ordered Cs0.75Rb0.25F in Cmmm
functional: DFT-PBE
remark: without LO-TO splitting
ω_max(Γ): 225 cm⁻¹

wurtzite cadmium telluride
functional: DFT-PBEsol
remark: without LO-TO splitting
ω_max(Γ): 145 cm⁻¹
experimental value: CdTe (F-43m): highest zone-centre phonon = 141 cm⁻¹ (Raman scattering)